Calculated properties

Compound	Symmetry	Case	Theory	Remark	Result	measured
TaWMoP₃ (tantalum tungsten molybdenum phosphide)	Cm	-	GGA-PBE	-	density of states N(E) averaged over approximately EF ± 0.2 eV 0.504 states/eV per atom	-
Ni4SiGe3	Pm	-	LDA	-	density of states N(E) averaged over approximately EF ± 0.2 eV 0.290 states/eV per atom	-
In2Mn2N3Cl3	P-6m2	-	LDA	-	density of states N(E) averaged over approximately EF ± 0.2 eV 0.181 states/eV per atom; spin polarisation in the vicinity of the Fermi level 70.18 %; largest single-site spin moment (m_max) 3.899 μB	-
NbWS2Se2	P3m1	-	GGA-PBE	-	density of states N(E) averaged over approximately EF ± 0.2 eV 0.463 states/eV per atom	-
MoTaSeTe₃	-	sheet	r²SCAN	-	density of states N(E) averaged over approximately EF ± 0.2 eV 0.629 states/eV per atom	-
Au₃In₂Sn intermetallic	C2/m	-	GGA-PBEsol	-	density of states N(E) averaged over approximately EF ± 0.2 eV 0.287 states/eV per atom	-
Ru₂Ca₂N₃F₃	Fmm2	-	AM05	-	density of states N(E) averaged over approximately EF ± 0.2 eV 0.189 states/eV per atom	-
Ca₂MnNiO₆ (calcium manganese nickel oxide)	P4/mmm	-	LDA	-	density of states N(E) averaged over approximately EF ± 0.2 eV 0.752 states/eV per atom; spin polarisation in the vicinity of the Fermi level 58.70 %; largest single-site spin moment (m_max) 1.997 μB	-
PdRu₃Ge₄ (palladium ruthenium germanide)	Pm	-	GGA-PBE	-	density of states N(E) averaged over approximately EF ± 0.2 eV 0.505 states/eV per atom	-
Mn₂AsCl	P3m1	-	r2SCAN+rVV10	not the ground state	density of states N(E) averaged over approximately EF ± 0.2 eV 0.567 states/eV per atom; average vF 1.930 10⁵ m/s; spin polarisation in the vicinity of the Fermi level -70.00 %; largest single-site spin moment (m_max) 4.354 μB	-
W₂NbCN₂	P6̄m2	ε_biax = -2.4% in the (0001) plane, all other strains zero	PBE+SOC	-	density of states N(E) averaged over approximately EF ± 0.2 eV 0.267 states/eV per atom	-
manganese diboride	P6/mmm	applied [112̄0]–[0001] shear of +6.75%	SCAN	not the ground state	density of states N(E) averaged over approximately EF ± 0.2 eV 0.383 states/eV per atom; average vF 4.258 10⁵ m/s; spin polarisation in the vicinity of the Fermi level 3.79 %; largest single-site spin moment (m_max) 2.195 μB	unstrained MnB2 (P6/mmm): ordered moment = 2.6 μB (powder, for Mn, neutron diffraction)
CoSc₃BC₃	Cm	uniaxial [100] strain of -0.75%	GGA-PBE	-	density of states N(E) averaged over approximately EF ± 0.2 eV 0.481 states/eV per atom; strain energy Es 0.640 meV per atom; σ_uniaxial (tensile > 0) -1.955 GPa	-
L12 Pd3Au	Pm-3m	-1% biaxial strain in the (110) plane	PW91	-	density of states N(E) averaged over approximately EF ± 0.2 eV 1.309 states/eV per atom	-
VTaAsP	Imm2	-	r²SCAN	-	density of states N(E) averaged over approximately EF ± 0.2 eV 0.335 states/eV per atom; average vF 2.649 10⁵ m/s	-
NbVP₂ (niobium vanadium phosphide)	Imm2	under biaxial strain of -1.5% in the (001) plane	GGA-PBE	doubtful	density of states N(E) averaged over approximately EF ± 0.2 eV 0.256 states/eV per atom	-
ZrNbN2	R-3m	-	LAK	-	density of states N(E) averaged over approximately EF ± 0.2 eV 0.355 states/eV per atom; average vF 8.324 10⁵ m/s	-
titanium nitride	-	under biaxial strain of -0.75% in the (001) plane	LDA	-	density of states N(E) averaged over approximately EF ± 0.2 eV 0.400 states/eV per atom; average vF 7.331 10⁵ m/s	-
AlMoN2	P-3m1	-	GGA-PBE	-	density of states N(E) averaged over approximately EF ± 0.2 eV 0.291 states/eV per atom; average vF 6.335 10⁵ m/s	-
anti-CdI2-type Ti2O	P-3m1	at 6 GPa	LAK	-	density of states N(E) averaged over approximately EF ± 0.2 eV 0.304 states/eV per atom; average vF 4.256 10⁵ m/s	-
Ba₄BiSb (barium bismuth antimonide)	I4mm	under biaxial strain of -1% in the (001) plane	GGA-PBEsol	doubtful	density of states N(E) averaged over approximately EF ± 0.2 eV 0.702 states/eV per atom	-
niobium diarsenide	I4/mmm	lattice parameters set to NbSi₂ values	LDA	-	density of states N(E) averaged over approximately EF ± 0.2 eV 0.411 states/eV per atom; average vF 8.576 10⁵ m/s	-
Hf₂Ti₃C₂N₃	Imm2	under biaxial strain of +2% in the (001) plane	LAK	-	density of states N(E) averaged over approximately EF ± 0.2 eV 0.327 states/eV per atom	-
diplatinum silicide	P6₃/mmc	-	GGA-PBEsol	doubtful: it relaxed to a cell whose proportions differ from the given one's by over 8%	density of states N(E) averaged over approximately EF ± 0.2 eV 0.473 states/eV per atom	-